Crystal  Symmetry  System  Method  E<sub>form</sub> [eV/atom]  expt.
Ta<sub>3</sub>S  No. 129  no spin  r2SCAN+rVV10  -0.53  -
ordered Na<sub>0.25</sub>Li<sub>0.75</sub>MgSbO<sub>4</sub>  No. 5  -  r2SCAN meta-GGA  -2.16  -
Na<sub>6</sub>Ca<sub>4</sub>(O<sub>2</sub>)(SO<sub>4</sub>)<sub>6</sub>  No. 1  -  r2SCAN meta-GGA  -2.14  -
YVO4  I41/amd  -  r2SCAN+rVV10  -3.33  -
Ge<sub>15</sub>OsO<sub>32</sub>  No. 5  -  r2SCANh  -1.73  -
Si<sub>39</sub>C<sub>41</sub>  No. 82  -  r2SCAN meta-GGA  -0.25  -
TaW<sub>2</sub>Pt  No. 129  -  r2SCAN meta-GGA  -0.33  -
Cu2VI5  Cm  -  r2SCAN meta-GGA  -0.46  -
Ba<sub>2</sub>Ti<sub>3</sub>O<sub>8</sub>  No. 59  -  r2SCAN meta-GGA  -3.36  -
Ba<sub>3</sub>Sc<sub>2</sub>N<sub>4</sub>  No. 15  -  r2SCAN meta-GGA  -1.17  -
GdHg<sub>7</sub>Zn<sub>8</sub>PSe<sub>8</sub>S<sub>7</sub>  No. 8  -  r2SCAN+rVV10  -0.62  -
face-centered cubic Ni  -  no spin  r2SCAN meta-GGA  0.12  -
Au<sub>2</sub>Hf<sub>3</sub>Zr<sub>4</sub>N<sub>6</sub>  No. 166  -  r2SCAN meta-GGA  -1.64  -
Y<sub>5</sub>AlSi<sub>6</sub>O<sub>21</sub>  No. 5  -  PBE0  -3.31  -
Cs<sub>2</sub>Te  No. 62  -  HSE06+D3  -1.21  formation enthalpy = -363 kJ/mol, or -1.254 eV per atom (at 298.15 K, by solution calorimetry)
Ge<sub>3</sub>N<sub>4</sub>  No. 174  -  r2SCAN meta-GGA  -0.04  Ge3N4 (phase not stated): formation enthalpy = -65.3 kJ/mol (298 K)
KSc<sub>29</sub>Zr<sub>6</sub>As<sub>28</sub>Te<sub>14</sub>  No. 147  -  r2SCAN meta-GGA  -1.45  -
TiNiTeO6  P312, no. 149  -  HSE06 hybrid DFT  -1.76  -
CsTi<sub>2</sub>Ir<sub>8</sub>Sb<sub>2</sub>  No. 123  -  r2SCAN meta-GGA  -0.61  -
CsHf<sub>6</sub>Te<sub>2</sub>Se<sub>2</sub>  No. 99  -  r2SCAN+rVV10  -0.91  -
CdSiP<sub>2</sub> chalcopyrite  -  -  r2SCAN+rVV10  -0.28  formation enthalpy = -108.8 kJ/mol
AuTiRuO<sub>6</sub>  No. 10  -  r2SCAN meta-GGA  -1.42  -
La2BiTaO7  C2221  -  GGA-PBEsol  -2.88  -
ZnMoO2F4  Pmn21  -  r2SCAN+rVV10  -2.38  -